PtZnSi4N4 (#132) / r²SCAN (remark: without LO-TO splitting) / ω_max(Γ): 1339 cm^-1
LaPd4Zn (Cmmm), -1.5% biaxial strain in the (100) plane / GGA-PBEsol (remark: without LO-TO splitting) / ω_max(Γ): 269 cm^-1
As3BN4 (#215), at the lattice parameters of In3BN4 / r²SCAN (remark: without LO-TO splitting) / ω_max(Γ): 706 cm^-1
Mn3ZnC (#221), -1.2% isotropic strain within the (110) plane / MACE-MPA-0 (machine-learned potential) (remark: without LO-TO splitting) / ω_max(Γ): 591 cm^-1
W2CrSe4Te2 (#156), -3.6% axial strain in the [0001] direction / rVV10 (remark: not the ground state; doubtful; without LO-TO splitting) / ω_max(Γ): 329 cm^-1
Pb2ZnSnS4 (Pmm2) / PET-MAD-S 1.6 (machine-learned potential) (remark: without LO-TO splitting) / ω_max(Γ): 252 cm^-1
Al2Ag2Se3S (Cm), at 2 GPa / GGA-PBEsol (remark: without LO-TO splitting) / ω_max(Γ): 390 cm^-1
Ni3SnN (Pm-3m) / HSE (remark: without LO-TO splitting) / ω_max(Γ): 550 cm^-1
ScGeSbS4 (#160) / rVV10 (remark: without LO-TO splitting) / ω_max(Γ): 317 cm^-1
TaSi2C3 (#156), +2% axial strain in the [0001] direction / MACE-MPA-0 (machine-learned potential) (remark: without LO-TO splitting) / ω_max(Γ): 706 cm^-1
C49-titanium disilicide, +4.5% strain along the [001] axis, no transverse cell relaxation / r²SCAN (remark: without LO-TO splitting) / ω_max(Γ): 429 cm^-1
Tl2HSCl (#99) / GGA-PBEsol (remark: without LO-TO splitting) / ω_max(Γ): 2483 cm^-1
Li2H6PtO6 (#147), -1.5% isotropic strain within the (0001) plane / MACE-MPA-0+D3(BJ) (machine-learned potential) (remark: without LO-TO splitting) / ω_max(Γ): 3303 cm^-1
BaNb2O6 (C2/m) / r²SCAN (remark: without LO-TO splitting) / ω_max(Γ): 850 cm^-1
cubic BAs (F-43m), +1.8% shear strain between [110] and [001] / GGA-PBEsol (remark: without LO-TO splitting) / ω_max(Γ): 700 cm^-1 [expt.: unstrained BAs (zinc blende, F-43m): highest zone-centre phonon = 698 cm⁻¹ (single crystal, 294 K, Raman spectroscopy)]
Ca4PCl5 (#12), at the lattice parameters of Ca4PBr5 / GGA-PBEsol (remark: without LO-TO splitting) / ω_max(Γ): 276 cm^-1